Compound	Symmetry	Case	Method	Remark	Result	observed
KScS2	R-3m, #166	-	r2SCAN+rVV10	-	atomic volume 22.7 Å³ per atom	volume = 22.76 Å³/atom (292 K, diffraction)
(100)-oriented antiperovskite Fe2Ni2N surface	P4/mmm, #123	slab: large	r2SCAN meta-GGA	-	O adsorption energy (r2SCAN) -1.21 eV	-
MgNi2Ge2	I4/mmm, #139	-	r2SCAN meta-GGA	-	enthalpy of formation -0.23 eV/atom	-
(01-12)-oriented delafossite copper scandium oxide surface	R-3m, #166	-	r2SCAN meta-GGA	-	ionization potential 4.75 eV	-
massicot (lead monoxide)	-	-	r2SCAN+rVV10	-	calculated band gap of the free-standing monolayer 3.15 eV	-
magnesium sulphate (MgSO4)	Pnma, #62	-	r2SCAN meta-GGA	-	crystal density 2.93 g/cc; energy relative to the most stable decomposition products 5 meV atom⁻¹; cohesive energy (E_coh) 4.79 eV/atom	MgSO4 (phase not stated): density = 2.96 g/cm³, cohesive energy = 2708.1 kJ/mol (enthalpy of atomisation at 298 K)
FePtP6	P2/c, #13	He_{i}	r2SCAN meta-GGA	in a cell of 32 atoms	He–host binding energy for a single guest atom -1.37 eV; relaxation volume of one He interstitial 4.3 Å³	-
ScGa3O6	Cm, #8	H_{i}	derived from HSE06, and from the study of a defect (r2SCAN, against HSE06's band edges)	-	H⁺ formation energy at the hydrogen donor level 1.99 eV	-
U2Mo2C3	C2/m, #12	-	r2SCAN meta-GGA	-	net spin moment 0.00 Bohr magnetons per atom	-
(311)-oriented CaPd2Ga surface	Fm-3m, #225	-	r2SCAN meta-GGA	perhaps lowered by a distortion	surface energy per unit area 0.75 J/m2	-
(010)-oriented TiFeSi2 surface	Pbam, #55	-	r2SCAN meta-GGA	-	vacuum work function 3.72 eV	-
Cu3Al2	Cmcm, #63	-	r2SCAN meta-GGA	-	calculated band gap Eg 0.00 eV	Cu3Al2 (δ): band gap = 0 eV (metallic, no gap)
Cs2RbLuH6	Fm-3m, #225	-	r2SCAN meta-GGA	-	net spin moment 0.00 Bohr magnetons per atom	-
BiAl(BO3)2	P6_3/m, #176	-	r2SCAN meta-GGA	-	bulk elastic modulus 171 GPa	-
Pr2Tm3Ru2	C2/c, #15	-	r2SCAN meta-GGA	-	enthalpy of formation -0.34 eV/atom	-
Cs3In4B4N4	P-6m2, #187	-	r2SCAN+rVV10	-	shear modulus G 21 GPa; tensile modulus 53 GPa	-
TaW3N6	P63/mcm	-	r2SCAN meta-GGA	-	crystal density 12.14 g/cc; energy relative to the most stable decomposition products -33 meV atom⁻¹; cohesive energy (E_coh) 6.84 eV/atom; density of states at the Fermi level 0.15 per eV per atom	-
Ac5OsS4	I4/m, #87	-	r2SCAN meta-GGA	-	crystal density 8.17 g/cc; energy relative to the most stable decomposition products 42 meV atom⁻¹; cohesive energy (E_coh) 5.56 eV/atom; density of states at the Fermi level 0.72 per eV per atom	-
CdBiSb	P1, #1	-	r2SCAN+rVV10	-	atomic volume 29.0 Å³ per atom	-
Mo20FeSi42	P2, #3	-	r2SCAN meta-GGA	-	atomic volume 13.2 Å³ per atom	-
(100)-oriented Na2BiSbO6 surface	P2_1/c, #14	-	the study of adsorption in HSE06 (starting from r2SCAN's structures)	-	hybrid-DFT (HSE06) adsorption energy for *H -2.21 eV	-
Ca9Sc2O12	P-3m1, #164	ion: Cu, by: interstitial, directions: 1	HSE06 (on a learned potential's structures, which DFT didn't relax again where its forces were small, with any size correction from that potential's own relaxations, and in HSE06's lattice)	-	Em (Cu_i, lowest-barrier path, HSE06) 3.10 eV	-
Cu4TiTe4	P-43m, #215	-	r2SCAN meta-GGA	-	atomic volume 23.8 Å³ per atom	-
cubic barium tin oxide	-	-	DD-r2SCANH with spin-orbit coupling	-	calculated band gap Eg 3.56 eV	band gap = 3.1 eV (perovskite)
Ag12Cd6Sn4MoSiTe12Se12	C2	-	r2SCAN+rVV10	-	atomic volume 29.7 Å³ per atom	-
tantala (Ta2O5)	C2/m, #12	-	r2SCAN meta-GGA	-	surface energy weighted by Wulff facet area fractions 0.92 J/m2; largest {hkl} Wulff area fraction 32 %; flatness of the equilibrium crystal shape 1.63; elongation of the equilibrium crystal shape 1.34; sphericity (Wulff construction) 0.85; E_f of a 5 nm nanoparticle -2.953 eV/atom	-
Bi12O16(AsO4)	I23, #197	-	r2SCAN+rVV10	-	net spin moment 0.00 Bohr magnetons per atom	-
indium(III) sulfide (In2S3)	Cmc2_1, #36	-	r2SCAN+rVV10	-	calculated band gap Eg 1.72 eV	In2S3 (I41/amd): band gap = 2.1 eV
CsSe4S5	P-1, #2	-	r2SCAN+rVV10	-	surface energy weighted by Wulff facet area fractions 0.16 J/m2; largest {hkl} Wulff area fraction 22 %; flatness of the equilibrium crystal shape 1.11; elongation of the equilibrium crystal shape 1.24; sphericity (Wulff construction) 0.90; E_f of a 5 nm nanoparticle -0.154 eV/atom	-
Cs4BeGa3Ti3O12(AsO4)	P1, #1	-	HSE06 hybrid DFT	-	calculated smallest direct gap 5.50 eV; calculated E_gap with SO coupling 5.46 eV; crystal density 4.02 g/cc; energy relative to the most stable decomposition products 7 meV atom⁻¹	-
(001)-oriented LaIr2Si2 surface	I4/mmm, #139	alternate slab termination	r2SCAN+rVV10	-	vacuum work function 2.36 eV	-
FeAlCrO4	P4_122, #91	-	r2SCAN meta-GGA	-	crystal density 4.75 g/cc; energy relative to the most stable decomposition products 60 meV atom⁻¹; cohesive energy (E_coh) 5.70 eV/atom	-